Calculated properties

formula  symmetry  system  method  remark  result  measured
Al<sub>4</sub>Sb<sub>3</sub>P  P-43m  Al<sub>i</sub><sup>0</sup> center, cell size N<sub>atoms</sub> = 32  HSE06 hybrid DFT  -  calculated widest gap in the density of states around E<sub>F</sub> 0.994 eV; calculated highest occupied to lowest unoccupied eigenvalue gap 0.000 eV  -
rubidium cobalt iodide Rb<sub>2</sub>CoI<sub>4</sub>  P2<sub>1</sub>/m  -  HSE06 hybrid DFT  -  calculated widest gap in the density of states around E<sub>F</sub> 3.019 eV; calculated highest occupied to lowest unoccupied eigenvalue gap 3.019 eV; maximum atom-resolved spin moment 2.549 μ_B  -
ZnHfN2  I-42d  -  HSE06 hybrid DFT  -  calculated widest gap in the density of states around E<sub>F</sub> 3.253 eV; calculated highest occupied to lowest unoccupied eigenvalue gap 3.253 eV  -
magnesium lanthanum titanium oxide MgLa<sub>2</sub>TiO<sub>6</sub>  C2/m  O<sub>i</sub><sup>0</sup> center, cell size N<sub>atoms</sub> = 30  GGA-PBEsol  -  calculated widest gap in the density of states around E<sub>F</sub> 3.227 eV; calculated highest occupied to lowest unoccupied eigenvalue gap 3.227 eV  -
BaAg2GeSeTe3  P1  Cl substituting for Te (site 3 of 3), 1 in 12  BEEF-vdW  -  calculated widest gap in the density of states around E<sub>F</sub> 0.415 eV; calculated highest occupied to lowest unoccupied eigenvalue gap 0.000 eV  -
Ga<sub>3</sub>Al<sub>2</sub>BAs<sub>6</sub>  P1  Zn<sub>Al</sub> center (site 1 of 2), 1 of 4 replaced  DFT-LDA  -  calculated widest gap in the density of states around E<sub>F</sub> 0.262 eV; calculated highest occupied to lowest unoccupied eigenvalue gap 0.000 eV  -
Cd<sub>7</sub>Se<sub>5</sub>Te<sub>2</sub>  I-4m2  V<sub>Se</sub><sup>0</sup> center (site 3 of 3), cell size N<sub>atoms</sub> = 28  HSE06 hybrid DFT  -  calculated widest gap in the density of states around E<sub>F</sub> 1.148 eV; calculated highest occupied to lowest unoccupied eigenvalue gap 1.148 eV  -
sodium strontium gallium fluoride NaSrGaF<sub>6</sub>  P312  -  r2SCAN+D4  -  calculated widest gap in the density of states around E<sub>F</sub> 7.199 eV; calculated highest occupied to lowest unoccupied eigenvalue gap 7.199 eV  -
Cd₄SSeTe₂  Amm2  neutral Te-on-S antisite, calculated in a cell of 32 atoms  HSE06 hybrid DFT  -  calculated widest gap in the density of states around E<sub>F</sub> 1.401 eV; calculated highest occupied to lowest unoccupied eigenvalue gap 1.401 eV  -
Ba3Sc2Cu2O5S2  I4/mmm  -  r2SCAN+D3(BJ)  -  calculated widest gap in the density of states around E<sub>F</sub> 2.007 eV; calculated highest occupied to lowest unoccupied eigenvalue gap 2.007 eV  band gap = 3.27 eV (powder, diffuse reflectance)
platinum selenide PtSe<sub>2</sub>  R-3m  Bi<sub>Pt</sub> center, 1 of 8 replaced  HSE06 hybrid DFT  -  calculated widest gap in the density of states around E<sub>F</sub> 0.294 eV; calculated highest occupied to lowest unoccupied eigenvalue gap 0.000 eV  PtSe2 (1T, P-3m1): band gap = 0.62 eV (film, bilayer, scanning tunneling spectroscopy)
InGaSSe  R3m  Cd<sub>Ga</sub> center (next to 1 In and 3 Se), 1 of 8 replaced  r2SCAN+D3(BJ)  -  calculated widest gap in the density of states around E<sub>F</sub> 0.585 eV; calculated highest occupied to lowest unoccupied eigenvalue gap 0.000 eV  -
3C-SiC  -  -  GFN1-xTB (tight binding)  -  calculated widest gap in the density of states around E<sub>F</sub> 1.929 eV; calculated highest occupied to lowest unoccupied eigenvalue gap 1.929 eV  band gap = 2.4 eV (3C, 300 K)
layered hexagonal MgMoN<sub>2</sub>  -  Sr<sub>Mg</sub> center, 1 of 8 replaced  TASK  -  calculated widest gap in the density of states around E<sub>F</sub> 0.788 eV; calculated highest occupied to lowest unoccupied eigenvalue gap 0.788 eV  -
yttrium scandium indium nitride YSc<sub>3</sub>In<sub>2</sub>N<sub>6</sub>  P3m1  O<sub>N</sub> center (site 1 of 6), 1 of 24 replaced  r2SCAN+rVV10  -  calculated widest gap in the density of states around E<sub>F</sub> 0.930 eV; calculated highest occupied to lowest unoccupied eigenvalue gap 0.000 eV  -
fergusonite LuNbO<sub>4</sub>  -  Se<sub>O</sub> center (3-fold site), 1 of 16 replaced  HISS  -  calculated widest gap in the density of states around E<sub>F</sub> 3.998 eV; calculated highest occupied to lowest unoccupied eigenvalue gap 3.998 eV  -
YGe<sub>2</sub>TaO<sub>8</sub>  I-4m2  S<sub>O</sub> center (site 1 of 2), with 12.5% sulfur  HSE06 hybrid DFT  -  calculated widest gap in the density of states around E<sub>F</sub> 3.632 eV; calculated highest occupied to lowest unoccupied eigenvalue gap 3.632 eV  -
titanium tin platinum sulfide TiSnPtS<sub>6</sub>  Cm  -  r2SCAN+rVV10  -  calculated widest gap in the density of states around E<sub>F</sub> 1.091 eV; calculated highest occupied to lowest unoccupied eigenvalue gap 1.091 eV  -
aluminum sulfide Al<sub>2</sub>S<sub>3</sub>  R-3  Ge<sub>Al</sub> center (site 2 of 3), 1 of 16 replaced  GGA-PBEsol  doubtful: the moment doesn't fit the electron count, so bands are partly filled on this k-mesh  calculated widest gap in the density of states around E<sub>F</sub> 0.926 eV; calculated highest occupied to lowest unoccupied eigenvalue gap 0.000 eV  undoped Al2S3 (α, P61): band gap = 4.1 eV (300 K)
silver aluminum selenide AgAlSe<sub>2</sub>  P-4m2  Pb<sub>Ag</sub> center, 1 of 8 replaced  HSE06 hybrid DFT  -  calculated widest gap in the density of states around E<sub>F</sub> 1.892 eV; calculated highest occupied to lowest unoccupied eigenvalue gap 0.000 eV  undoped AgAlSe2 (I-42d): band gap = 2.7 eV (powder, diffuse reflectance)
cesium beryllium chloride CsBeCl<sub>3</sub>  C2/m  Br<sub>Cl</sub> center (3-fold site), 1 of 18 replaced  HSE06 hybrid DFT  -  calculated widest gap in the density of states around E<sub>F</sub> 6.730 eV; calculated highest occupied to lowest unoccupied eigenvalue gap 6.730 eV  -
NiS<sub>6</sub>F<sub>2</sub>  C2/m  -  HISS  not the ground state  calculated widest gap in the density of states around E<sub>F</sub> 2.790 eV; calculated highest occupied to lowest unoccupied eigenvalue gap 2.790 eV; maximum atom-resolved spin moment 1.779 μ_B  -
sodium scandium lead oxide NaScPb<sub>2</sub>O<sub>6</sub>  R3  Bi<sub>Pb</sub> center (site 1 of 2), 1 of 6 replaced  r2SCAN meta-GGA  -  calculated widest gap in the density of states around E<sub>F</sub> 0.947 eV; calculated highest occupied to lowest unoccupied eigenvalue gap 0.000 eV  -
In<sub>3</sub>NP<sub>2</sub>  P3m1  -  r2SCANh  -  calculated widest gap in the density of states around E<sub>F</sub> 0.224 eV; calculated highest occupied to lowest unoccupied eigenvalue gap 0.224 eV  -
rubidium sodium zinc sulfide RbNaZnS<sub>2</sub>  C2/c  Cu<sub>Zn</sub> center, 1 of 6 replaced  HSE06 hybrid DFT  -  calculated widest gap in the density of states around E<sub>F</sub> 1.578 eV; calculated highest occupied to lowest unoccupied eigenvalue gap 1.566 eV; net spin magnetization integrated over the cell 1 μ_B; maximum atom-resolved spin moment 0.521 μ_B  -
Cu2CdSiS4  Pmn21  Zr substituting for Cu, 25% Zr  HSE06 hybrid DFT  doubtful: a hybrid seldom loses a moment, so this one has probably kept a false state from its start  calculated widest gap in the density of states around E<sub>F</sub> 0.240 eV; calculated highest occupied to lowest unoccupied eigenvalue gap 0.000 eV; net spin magnetization integrated over the cell 0.000 μ_B; maximum atom-resolved spin moment 0.000 μ_B  undoped Cu2CdSiS4 (orthorhombic, Pmn21): band gap = 2.45 eV
magnesium cadmium selenide MgCd<sub>5</sub>Se<sub>6</sub>  R3  S<sub>Se</sub> center (site 2 of 4), 1 of 12 replaced  r2SCAN0  -  calculated widest gap in the density of states around E<sub>F</sub> 2.862 eV; calculated highest occupied to lowest unoccupied eigenvalue gap 2.862 eV  -
zinc bromide ZnBr<sub>2</sub>  I-42d  Hg<sub>Zn</sub> center, 1 of 10 replaced  PBE0  -  calculated widest gap in the density of states around E<sub>F</sub> 4.643 eV; calculated highest occupied to lowest unoccupied eigenvalue gap 4.643 eV  -
magnesium cadmium selenide Mg<sub>2</sub>Cd<sub>3</sub>Se<sub>5</sub>  I-4m2  -  HSE06 hybrid DFT  -  calculated widest gap in the density of states around E<sub>F</sub> 2.212 eV; calculated highest occupied to lowest unoccupied eigenvalue gap 2.212 eV  -
barium hafnium titanium oxide Ba<sub>3</sub>HfTi<sub>2</sub>O<sub>9</sub>  Amm2  N<sub>O</sub> center (next to 2 Ti), with 11.1% nitrogen  HSE06 hybrid DFT  doubtful: the step to a band edge, which was taken from another method's bands, may not hold here  calculated widest gap in the density of states around E<sub>F</sub> 0.636 eV  -
Sc6TeO12  R-3  -  DD-r2SCANH  -  calculated widest gap in the density of states around E<sub>F</sub> 6.497 eV; calculated highest occupied to lowest unoccupied eigenvalue gap 6.497 eV  -
scandium silver telluride ScAgTe<sub>2</sub>  R3m  V<sub>Te</sub><sup>0</sup> center (6-fold site), cell size N<sub>atoms</sub> = 28  HSE06 hybrid DFT  -  calculated widest gap in the density of states around E<sub>F</sub> 1.546 eV; calculated highest occupied to lowest unoccupied eigenvalue gap 1.546 eV  -